Calculated properties

Cu2GaAlTe4 [I-4] (temperature: 300) was studied in Boltzmann equation in r²SCAN, where its average κ$_L$ at room temperature (BTE, r2SCAN) equals 11.10 W/(m K), its lattice thermal conductivity along the least conductive direction at room temperature (BTE, r2SCAN) equals 10.99 W/(m K), its ratio of maximum to minimum directional lattice thermal conductivity at room temperature from the Boltzmann transport equation with the r2SCAN functional equals 1.01 and its average frequency-normalised phonon broadening at room temperature at the r2SCAN level equals 1.0 %. Within Boltzmann equation in r²SCAN+D4, ordered GeSe$_{0.875}$S$_{0.125}$ [P-1] is found to have an average κ$_L$ at room temperature (BTE, r2SCAN) of 3.90 W/(m K), an average frequency-normalised phonon broadening at room temperature from r2SCAN including dispersion interactions of 0.9 %, a lattice thermal conductivity along the least conductive direction at room temperature (BTE, r2SCAN) of 1.52 W/(m K) and a lattice thermal conductivity anisotropy κ$_{max}$/κ$_{min}$ at room temperature (dispersion-corrected r2SCAN) of 4.63. Within Boltzmann equation in r²SCAN, AlCuSe$_4$Si [I-4] (temperature: 300) is found to have an average κ$_L$ at room temperature (BTE, r2SCAN) of 6.04 W/(m K), a lattice thermal conductivity along the least conductive direction at room temperature (BTE, r2SCAN) of 5.46 W/(m K), a ratio of maximum to minimum directional lattice thermal conductivity at room temperature from the Boltzmann transport equation with the r2SCAN functional of 1.32 and a ⟨Γ/ω⟩ (phonon BTE, r2SCAN, 300 K) of 1.43 %. Within Boltzmann equation in r²SCAN+rVV10, Cu$_2$ScTe$_4$Y [P3m1] (temperature: 300) is found to have an average κ$_L$ at room temperature (BTE, r2SCAN) of 3.39 W/(m K), a lattice thermal conductivity along the least conductive direction at room temperature (BTE, r2SCAN) of 2.62 W/(m K), a ratio of maximum to minimum directional lattice thermal conductivity at room temperature from the Boltzmann transport equation with the r2SCAN functional of 1.44, a ⟨Γ/ω⟩ (phonon BTE, r2SCAN, 300 K) of 2.36 % and a proportion of κ$_L$ due to wave-like phonon tunnelling at room temperature (Boltzmann equation, r2SCAN) of 4.34 %. As$_2$P$_6$Sr$_5$ [C2/m] (temperature: 300) was studied in Boltzmann equation in r²SCAN+rVV10, where its average κ$_L$ at room temperature (BTE, r2SCAN) equals 3.69 W/(m K), its lattice thermal conductivity along the least conductive direction at room temperature (BTE, r2SCAN) equals 3.20 W/(m K), its ratio of maximum to minimum directional lattice thermal conductivity at room temperature from the Boltzmann transport equation with the r2SCAN functional equals 1.30, its ⟨Γ/ω⟩ (phonon BTE, r2SCAN, 300 K) equals 1.37 % and its proportion of κ$_L$ due to wave-like phonon tunnelling at room temperature (Boltzmann equation, r2SCAN) equals 3.97 %. Within Boltzmann equation in r²SCAN, O$_4$SnZr [P2/c] (temperature: 300, grain: 20) is found to have an average κ$_L$ at room temperature (BTE, r2SCAN) of 12.46 W/(m K), a lattice thermal conductivity along the least conductive direction at room temperature (BTE, r2SCAN) of 10.16 W/(m K), a ratio of maximum to minimum directional lattice thermal conductivity at room temperature from the Boltzmann transport equation with the r2SCAN functional of 1.36, a ⟨Γ/ω⟩ (phonon BTE, r2SCAN, 300 K) of 1.35 %, a proportion of κ$_L$ due to wave-like phonon tunnelling at room temperature (Boltzmann equation, r2SCAN) of 3.04 % and an average lattice thermal conductivity at room temperature for a grain size of 20 nm (r2SCAN) of 4.89 W/(m K). Ag$_2$CdSe$_2$SiTe$_2$ [P1] (temperature: 300) was studied in Boltzmann equation in r²SCAN, where its average κ$_L$ at room temperature (BTE, r2SCAN) equals 0.53 W/(m K), its lattice thermal conductivity along the least conductive direction at room temperature (r2SCAN) equals 0.50 W/(m K), its lattice thermal conductivity anisotropy κ$_{max}$/κ$_{min}$ at room temperature (r2SCAN) equals 1.2, its average frequency-normalised phonon broadening at room temperature at the r2SCAN level equals 6.4 % and its proportion of κ$_L$ due to wave-like phonon tunnelling at room temperature (Boltzmann equation, r2SCAN) equals 20.13 %. Ga2Al4O9 [P-3c1] (temperature: 300, grain: 1) was studied in Boltzmann equation in r²SCAN, where its average κ$_L$ at room temperature (BTE, r2SCAN) equals 15.55 W/(m K), its lattice thermal conductivity along the least conductive direction at room temperature (BTE, r2SCAN) equals 14.53 W/(m K), its ratio of maximum to minimum directional lattice thermal conductivity at room temperature from the Boltzmann transport equation with the r2SCAN functional equals 1.21, its ⟨Γ/ω⟩ (phonon BTE, r2SCAN, 300 K) equals 1.11 %, its proportion of κ$_L$ due to wave-like phonon tunnelling at room temperature (Boltzmann equation, r2SCAN) equals 5.18 % and its isotropically averaged lattice contribution to the thermal conductivity at room temperature for a crystallite size of 1 nm (Boltzmann equation, r2SCAN functional) equals 1.63 W/(m K). ordered MgGe$_{0.5}$Si$_{0.5}$N$_2$ [Pc] (temperature: 300) was studied in Boltzmann equation in r²SCAN, where its average κ$_L$ at room temperature (BTE, r2SCAN) equals 55.90 W/(m K), its lattice thermal conductivity along the least conductive direction at room temperature (BTE, r2SCAN) equals 51.75 W/(m K), its ratio of maximum to minimum directional lattice thermal conductivity at room temperature from the Boltzmann transport equation with the r2SCAN functional equals 1.13, its ⟨Γ/ω⟩ (phonon BTE, r2SCAN, 300 K) equals 0.42 % and its proportion of κ$_L$ due to wave-like phonon tunnelling at room temperature (Boltzmann equation, r2SCAN) equals 0.35 %. Within Boltzmann equation in r²SCAN+rVV10, As$_6$Ca$_5$Ga$_2$ [Pbam] (temperature: 300, grain: 30) is found to have an average κ$_L$ at room temperature (BTE, r2SCAN) of 2.86 W/(m K), a lattice thermal conductivity along the least conductive direction at room temperature (BTE, r2SCAN) of 2.19 W/(m K), a ratio of maximum to minimum directional lattice thermal conductivity at room temperature from the Boltzmann transport equation with the r2SCAN functional of 1.88, a ⟨Γ/ω⟩ (phonon BTE, r2SCAN, 300 K) of 1.43 %, a proportion of κ$_L$ due to wave-like phonon tunnelling at room temperature (Boltzmann equation, r2SCAN) of 10.03 % and an isotropically averaged lattice contribution to the thermal conductivity at room temperature for a crystallite size of 30 nm (Boltzmann equation, r2SCAN functional) of 1.64 W/(m K). Within Boltzmann equation in r²SCAN, Fe$_2$MgO$_6$Pd [R3] (temperature: 300) (remark: without scattering by spins) is found to have an average κ$_L$ at room temperature (BTE, r2SCAN) of 10.83 W/(m K), a lattice thermal conductivity along the least conductive direction at room temperature (BTE, r2SCAN) of 10.44 W/(m K) and a ratio of maximum to minimum directional lattice thermal conductivity at room temperature from the Boltzmann transport equation with the r2SCAN functional of 1.06. ordered MgSe$_{0.5}$S$_{0.5}$ [P-4m2] (temperature: 300, grain: 1) was studied in Boltzmann equation in r²SCAN, where its average κ$_L$ at room temperature (BTE, r2SCAN) equals 20.40 W/(m K), its lattice thermal conductivity along the least conductive direction at room temperature (BTE, r2SCAN) equals 17.12 W/(m K), its ratio of maximum to minimum directional lattice thermal conductivity at room temperature from the Boltzmann transport equation with the r2SCAN functional equals 1.29, its ⟨Γ/ω⟩ (phonon BTE, r2SCAN, 300 K) equals 0.71 %, its proportion of κ$_L$ due to wave-like phonon tunnelling at room temperature (Boltzmann equation, r2SCAN) equals 0.32 % and its isotropically averaged lattice contribution to the thermal conductivity at room temperature for a crystallite size of 1 nm (Boltzmann equation, r2SCAN functional) equals 0.712 W/(m K). InSe$_3$Si [R-3] (temperature: 300) was studied in Boltzmann equation in r²SCAN+rVV10, where its average κ$_L$ at room temperature (BTE, r2SCAN) equals 3.29 W/(m K), its lattice thermal conductivity along the least conductive direction at room temperature (BTE, r2SCAN) equals 1.34 W/(m K), its lattice thermal conductivity anisotropy κ$_{max}$/κ$_{min}$ at room temperature (dispersion-corrected r2SCAN) equals 3.16, its average frequency-normalised phonon broadening at room temperature from r2SCAN including dispersion interactions equals 1.7 % and its proportion of κ$_L$ due to wave-like phonon tunnelling at room temperature (Boltzmann equation, r2SCAN) equals 3.61 %. Ga$_2$GeN$_4$Zn [Pmn2$_1$] (temperature: 300) was studied in Boltzmann equation in r²SCAN, where its average κ$_L$ at room temperature (BTE, r2SCAN) equals 92.56 W/(m K), its lattice thermal conductivity along the least conductive direction at room temperature (BTE, r2SCAN) equals 89.18 W/(m K), its ratio of maximum to minimum directional lattice thermal conductivity at room temperature from the Boltzmann transport equation with the r2SCAN functional equals 1.10, its average frequency-normalised phonon broadening at room temperature at the r2SCAN level equals 0.4 % and its proportion of κ$_L$ due to wave-like phonon tunnelling at room temperature (Boltzmann equation, r2SCAN) equals 0.25 %. Within Boltzmann equation in r²SCAN+rVV10, AuSbSe [Pca21] (temperature: 300) is found to have an average κ$_L$ at room temperature (BTE, r2SCAN) of 3.27 W/(m K), a lattice thermal conductivity along the least conductive direction at room temperature (BTE, r2SCAN) of 0.56 W/(m K), a ratio of maximum to minimum directional lattice thermal conductivity at room temperature from the Boltzmann transport equation with the r2SCAN functional of 9.23, a ⟨Γ/ω⟩ (phonon BTE, r2SCAN, 300 K) of 1.20 % and a proportion of κ$_L$ due to wave-like phonon tunnelling at room temperature (Boltzmann equation, r2SCAN) of 2.00 %. Experiment gives CuGaS2 (I-42d) a thermal conductivity of 9.3 W/(m K) (295 K). Within Boltzmann equation in r²SCAN+rVV10, chalcopyrite copper gallium disulfide [I-42d] (temperature: 300) is found to have an average κ$_L$ at room temperature (BTE, r2SCAN) of 12.51 W/(m K), a lattice thermal conductivity along the least conductive direction at room temperature (BTE, r2SCAN) of 12.04 W/(m K), a ratio of maximum to minimum directional lattice thermal conductivity at room temperature from the Boltzmann transport equation with the r2SCAN functional of 1.12, a ⟨Γ/ω⟩ (phonon BTE, r2SCAN, 300 K) of 2.24 % and a proportion of κ$_L$ due to wave-like phonon tunnelling at room temperature (Boltzmann equation, r2SCAN) of 1.33 %. CaPb$_3$Te$_4$ [R-3m] (temperature: 300) was studied in Boltzmann equation in r²SCAN+rVV10, where its average κ$_L$ at room temperature (BTE, r2SCAN) equals 1.03 W/(m K), its lattice thermal conductivity along the least conductive direction at room temperature (BTE, r2SCAN) equals 1.03 W/(m K), its ratio of maximum to minimum directional lattice thermal conductivity at room temperature from the Boltzmann transport equation with the r2SCAN functional equals 1.03, its ⟨Γ/ω⟩ (phonon BTE, r2SCAN, 300 K) equals 3.75 % and its proportion of κ$_L$ due to wave-like phonon tunnelling at room temperature (Boltzmann equation, r2SCAN) equals 18.68 %. Within Boltzmann equation in r²SCAN, wolframite-type GaTaO4 [P2/c] (temperature: 300) is found to have an average κ$_L$ at room temperature (BTE, r2SCAN) of 9.52 W/(m K), a lattice thermal conductivity along the least conductive direction at room temperature (r2SCAN) of 6.82 W/(m K), a lattice thermal conductivity anisotropy κ$_{max}$/κ$_{min}$ at room temperature (r2SCAN) of 1.73, an average frequency-normalised phonon broadening at room temperature at the r2SCAN level of 1.8 % and a proportion of κ$_L$ due to wave-like phonon tunnelling at room temperature (Boltzmann equation, r2SCAN) of 4.80 %. Within Boltzmann equation in r²SCAN, Ag$_2$BeGeO$_4$ [I-4] is found to have an average κ$_L$ at room temperature (BTE, r2SCAN) of 1.71 W/(m K), a lattice thermal conductivity along the least conductive direction at room temperature (BTE, r2SCAN) of 1.25 W/(m K), a ratio of maximum to minimum directional lattice thermal conductivity at room temperature from the Boltzmann transport equation with the r2SCAN functional of 1.55, a ⟨Γ/ω⟩ (phonon BTE, r2SCAN, 300 K) of 4.20 % and a proportion of κ$_L$ due to wave-like phonon tunnelling at room temperature (Boltzmann equation, r2SCAN) of 15.95 %. FeMn$_2$O$_6$Ta [R3] (temperature: 300) was studied in Boltzmann equation in r²SCAN (remark: without scattering by spins), where its average κ$_L$ at room temperature (BTE, r2SCAN) equals 5.32 W/(m K), its lattice thermal conductivity along the least conductive direction at room temperature (BTE, r2SCAN) equals 4.78 W/(m K) and its ratio of maximum to minimum directional lattice thermal conductivity at room temperature from the Boltzmann transport equation with the r2SCAN functional equals 1.17. When GeInTe3 (R-3) is measured, the thermal conductivity is 0.78 W/(m K) (polycrystal, 295 K, laser flash with Dulong-Petit heat capacity). Within Boltzmann equation in r²SCAN+rVV10, GeInTe$_3$ [R-3] (temperature: 300) is found to have an average κ$_L$ at room temperature (BTE, r2SCAN) of 1.78 W/(m K), a lattice thermal conductivity along the least conductive direction at room temperature (BTE, r2SCAN) of 0.72 W/(m K), a lattice thermal conductivity anisotropy κ$_{max}$/κ$_{min}$ at room temperature (dispersion-corrected r2SCAN) of 3.21, an average frequency-normalised phonon broadening at room temperature from r2SCAN including dispersion interactions of 2.7 % and a proportion of κ$_L$ due to wave-like phonon tunnelling at room temperature (Boltzmann equation, r2SCAN) of 5.69 %. AgGaMg$_2$S$_4$ [Pmn2$_1$] (temperature: 300) was studied in Boltzmann equation in r²SCAN+rVV10, where its average κ$_L$ at room temperature (BTE, r2SCAN) equals 2.68 W/(m K), its lattice thermal conductivity along the least conductive direction at room temperature (BTE, r2SCAN) equals 2.64 W/(m K), its ratio of maximum to minimum directional lattice thermal conductivity at room temperature from the Boltzmann transport equation with the r2SCAN functional equals 1.04, its ⟨Γ/ω⟩ (phonon BTE, r2SCAN, 300 K) equals 2.02 % and its proportion of κ$_L$ due to wave-like phonon tunnelling at room temperature (Boltzmann equation, r2SCAN) equals 6.11 %. Within Boltzmann equation in r²SCAN, Na$_2$SO$_3$ (sodium sulphite) [P-3] is found to have an average κ$_L$ at room temperature (BTE, r2SCAN) of 1.19 W/(m K), a lattice thermal conductivity along the least conductive direction at room temperature (BTE, r2SCAN) of 0.92 W/(m K), a ratio of maximum to minimum directional lattice thermal conductivity at room temperature from the Boltzmann transport equation with the r2SCAN functional of 1.45, a ⟨Γ/ω⟩ (phonon BTE, r2SCAN, 300 K) of 7.60 % and a proportion of κ$_L$ due to wave-like phonon tunnelling at room temperature (Boltzmann equation, r2SCAN) of 39.03 %. Within Boltzmann equation in r²SCAN, Cu$_2$In$_2$S$_5$Zn [C222$_1$] (temperature: 300) is found to have an average κ$_L$ at room temperature (BTE, r2SCAN) of 7.47 W/(m K), a lattice thermal conductivity along the least conductive direction at room temperature (BTE, r2SCAN) of 6.97 W/(m K), a ratio of maximum to minimum directional lattice thermal conductivity at room temperature from the Boltzmann transport equation with the r2SCAN functional of 1.13 and an average frequency-normalised phonon broadening at room temperature at the r2SCAN level of 1.9 %. Within Boltzmann equation in r²SCAN+rVV10, ordered CdTe$_{0.8}$S$_{0.2}$ [I-4] (temperature: 300) is found to have an average κ$_L$ at room temperature (BTE, r2SCAN) of 3.55 W/(m K), a lattice thermal conductivity along the least conductive direction at room temperature (BTE, r2SCAN) of 3.15 W/(m K), a ratio of maximum to minimum directional lattice thermal conductivity at room temperature from the Boltzmann transport equation with the r2SCAN functional of 1.19 and an average frequency-normalised phonon broadening at room temperature from r2SCAN including dispersion interactions of 2.7 %. orthorhombic BWO [Pca2$_1$] (temperature: 300) was studied in Boltzmann equation in r²SCAN, where its average κ$_L$ at room temperature (BTE, r2SCAN) equals 1.96 W/(m K), its lattice thermal conductivity along the least conductive direction at room temperature (BTE, r2SCAN) equals 1.22 W/(m K), its ratio of maximum to minimum directional lattice thermal conductivity at room temperature from the Boltzmann transport equation with the r2SCAN functional equals 1.96, its ⟨Γ/ω⟩ (phonon BTE, r2SCAN, 300 K) equals 4.11 % and its proportion of κ$_L$ due to wave-like phonon tunnelling at room temperature (Boltzmann equation, r2SCAN) equals 30.15 %. N$_3$ScY$_2$ [P-3m1] was studied in Boltzmann equation in r²SCAN, where its average κ$_L$ at room temperature (BTE, r2SCAN) equals 11.84 W/(m K), its lattice thermal conductivity along the least conductive direction at room temperature (BTE, r2SCAN) equals 11.27 W/(m K), its ratio of maximum to minimum directional lattice thermal conductivity at room temperature from the Boltzmann transport equation with the r2SCAN functional equals 1.08, its ⟨Γ/ω⟩ (phonon BTE, r2SCAN, 300 K) equals 2.13 % and its proportion of κ$_L$ due to wave-like phonon tunnelling at room temperature (Boltzmann equation, r2SCAN) equals 4.01 %. Within Boltzmann equation in r²SCAN, Ba$_2$O$_5$Sc$_2$ [Ima2] (temperature: 300) is found to have an average κ$_L$ at room temperature (BTE, r2SCAN) of 3.19 W/(m K), a lattice thermal conductivity along the least conductive direction at room temperature (r2SCAN) of 2.71 W/(m K), a lattice thermal conductivity anisotropy κ$_{max}$/κ$_{min}$ at room temperature (r2SCAN) of 1.41, an average frequency-normalised phonon broadening at room temperature at the r2SCAN level of 3.5 % and a proportion of κ$_L$ due to wave-like phonon tunnelling at room temperature (Boltzmann equation, r2SCAN) of 14.38 %. Within Boltzmann equation in r²SCAN, MoZn3 [Pm-3m] (temperature: 300) (remark: without scattering by electrons; metallic, and in good metals electrons carry most of the heat; the lattice part leaves out scattering by electrons, so may be too high) is found to have an average κ$_L$ at room temperature (BTE, r2SCAN) of 15.78 W/(m K), a lattice thermal conductivity along the least conductive direction at room temperature (BTE, r2SCAN) of 15.78 W/(m K) and a ratio of maximum to minimum directional lattice thermal conductivity at room temperature from the Boltzmann transport equation with the r2SCAN functional of 1.00. Within Boltzmann equation in r²SCAN, Cd3Te2S [Cc] (temperature: 300) is found to have an average κ$_L$ at room temperature (BTE, r2SCAN) of 3.58 W/(m K), a lattice thermal conductivity along the least conductive direction at room temperature (BTE, r2SCAN) of 3.42 W/(m K), a ratio of maximum to minimum directional lattice thermal conductivity at room temperature from the Boltzmann transport equation with the r2SCAN functional of 1.11, a ⟨Γ/ω⟩ (phonon BTE, r2SCAN, 300 K) of 2.05 % and a proportion of κ$_L$ due to wave-like phonon tunnelling at room temperature (Boltzmann equation, r2SCAN) of 2.88 %. ordered Ga$_{0.5}$Al$_{0.5}$Sb [P-4m2] (temperature: 300) was studied in Boltzmann equation in r²SCAN+rVV10, where its average κ$_L$ at room temperature (BTE, r2SCAN) equals 41.94 W/(m K), its smallest principal value of the lattice thermal conductivity tensor at room temperature from r²SCAN with van der Waals interactions equals 38.98 W/(m K), its lattice thermal conductivity anisotropy κ$_{max}$/κ$_{min}$ at room temperature (dispersion-corrected r2SCAN) equals 1.11, its average frequency-normalised phonon broadening at room temperature from r2SCAN including dispersion interactions equals 0.4 % and its proportion of κ$_L$ due to wave-like phonon tunnelling at room temperature (Boltzmann equation, r2SCAN) equals 0.08 %. Within Boltzmann equation in r²SCAN, Rb$_2$Ti$_2$O$_5$ (rubidium dititanate) [C2/m] (temperature: 300) is found to have an average κ$_L$ at room temperature (BTE, r2SCAN) of 1.88 W/(m K), a lattice thermal conductivity along the least conductive direction at room temperature (r2SCAN) of 1.15 W/(m K), a lattice thermal conductivity anisotropy κ$_{max}$/κ$_{min}$ at room temperature (r2SCAN) of 2.22, an average frequency-normalised phonon broadening at room temperature at the r2SCAN level of 5.2 % and a proportion of κ$_L$ due to wave-like phonon tunnelling at room temperature (Boltzmann equation, r2SCAN) of 15.95 %.